DFT results

We ran r2SCAN+rVV10 on HgI2O6 (P3) and found that its bulk modulus is 38 GPa.
We ran DFT (r2SCAN) on Sr2N (R-3m) and found that its bulk modulus is 27 GPa. Experiment gives it a bulk modulus of 33 GPa (synchrotron powder XRD in a diamond-anvil cell at room temperature).